{"formula": "K2SiF6", "case": "(110) thin film, approximately 12 Å thick, with H on the outermost F sites", "xc": "DFT-PBE", "computed band gap [eV]": 4.7}
{"formula": "Nb3W5", "sg": "Im-3m", "xc": "AM05", "computed band gap [eV]": 0.0}
{"formula": "AlW2Mo3", "sg": "Pm", "xc": "revTPSS", "computed band gap [eV]": 0.0}
{"formula": "cubic KBH4", "sg": "F-43m", "case": "(110)-oriented surface, slab thickness = 11.9 Å", "xc": "HSE06+D3(BJ)", "computed band gap [eV]": 6.4}
{"formula": "CsRbAgInCl6", "sg": "F-43m", "xc": "DFT-r2SCAN", "computed band gap [eV]": 1.5}
{"formula": "Al2O3", "sg": "R-3", "xc": "DFT-PBE", "computed band gap [eV]": 6.0, "measured": "Al2O3 (phase not stated): band gap 8.7 eV"}
{"formula": "WReCo2P2", "sg": "Pmn2_1", "xc": "DFT-PBEsol", "computed band gap [eV]": 0.0}
{"formula": "RuSi2", "sg": "Fm-3m", "xc": "WC", "computed band gap [eV]": 0.0}
{"formula": "4H-SiC", "sg": "P6_3mc", "xc": "HSE06@PBE", "computed band gap [eV]": 3.2, "measured": "band gap 3.2 eV (4H, 300 K)"}
{"formula": "MgCdZn3Se5", "sg": "Imm2", "case": "(100)-oriented surface, slab thickness = 4.1 Å", "xc": "HSEsol", "computed band gap [eV]": 3.1}
{"formula": "Heusler Ru2TiSn", "case": "(110)-oriented surface, slab thickness = 6.6 Å", "xc": "DFT-r2SCAN", "computed band gap [eV]": 0.0}
{"formula": "α-PbO2-type GeO2", "xc": "B3LYP", "computed band gap [eV]": 4.1, "measured": "GeO2 (rutile, P42/mnm): band gap 4.68 eV (10 K, optical absorption)"}
{"formula": "InGaAl2Se6", "sg": "Pm", "xc": "GW (G₀W₀@PBE)", "computed band gap [eV]": 1.9}
{"formula": "HfSnWGeO8", "sg": "Imm2", "xc": "vdW-DF-cx", "computed band gap [eV]": 0.0}
{"formula": "In3AlSb4", "sg": "Pmm2", "xc": "DFT-PBE", "computed band gap [eV]": 0.0}
{"formula": "GeSiO4", "sg": "P-42_1m", "case": "(100)-oriented surface, slab thickness = 6.5 Å", "xc": "DFT-PBE", "computed band gap [eV]": 2.9}
{"formula": "CaF2", "case": "(010) film, about 8 Å thick", "xc": "PBE0@PBE", "computed band gap [eV]": 8.7}
{"formula": "In6TeSe2S3", "sg": "Cm", "xc": "HSE06@PBE", "computed band gap [eV]": 1.0}
{"formula": "murashkoite (FeP)", "case": "(100)-oriented surface, slab thickness = 5.1 Å", "xc": "DFT-PBEsol", "remark": "not the ground state", "computed band gap [eV]": 0.0}
{"formula": "LaAsO3", "sg": "P2_1/m", "case": "(001)-oriented surface, slab thickness = 12.1 Å", "xc": "BLYP", "computed band gap [eV]": 2.7}
{"formula": "Cd2ZnTe3", "sg": "I-4m2", "case": "(100)-oriented surface, slab thickness = 9.1 Å", "xc": "HSE06@PBE", "computed band gap [eV]": 2.1}
{"formula": "PtPdSi2", "sg": "Pmn21", "case": "(100) surface, 5.3 Å film", "xc": "rev-vdW-DF2", "computed band gap [eV]": 0.0}
{"formula": "ZrS2", "sg": "P2_1/c", "xc": "DFT-r2SCAN", "computed band gap [eV]": 0.8, "measured": "ZrS2 (1T octahedral layered, P-3m1): band gap 1.68 eV"}
{"formula": "Bi3SbS2Te4", "sg": "Cm", "case": "(010)-oriented surface, slab thickness = 4.2 Å", "xc": "DFT (LDA)", "computed band gap [eV]": 1.1}
{"formula": "Li4Mg4As3P", "sg": "P-43m", "xc": "rev-vdW-DF2", "remark": "doubtful: the pseudopotential, basis or grid may have caused an error", "computed band gap [eV]": 1.3}
{"formula": "Sn2SSe", "sg": "Pmc2_1", "case": "atomically thin sheet, thickness 1 layer", "xc": "PBE0@PBE", "computed band gap [eV]": 2.4}
{"formula": "Ag2In5", "sg": "C2/m", "case": "(001)-oriented surface, slab thickness = 7.1 Å", "xc": "DFT-PBEsol", "computed band gap [eV]": 0.0}
{"formula": "LaSi2NbO8", "sg": "I-4m2", "case": "(100)-oriented surface, slab thickness = 3.5 Å", "xc": "DFT-PBE", "computed band gap [eV]": 1.3}
{"formula": "CNH6F", "sg": "R3m", "xc": "r2SCAN+D3(BJ)", "computed band gap [eV]": 6.7}
{"formula": "Ga2AlAs3", "sg": "Cmc2_1", "case": "(110)-oriented surface, slab thickness = 11.8 Å", "xc": "HSE06@PBE", "computed band gap [eV]": 2.0}
{"formula": "In5P4As", "sg": "Imm2", "case": "(100) surface, 8.5 Å film", "xc": "PBE0@PBE", "computed band gap [eV]": 2.3}
{"formula": "Sc5InN6", "sg": "C2/m", "case": "(100) surface, 14.3 Å film", "xc": "HSE03", "computed band gap [eV]": 1.0}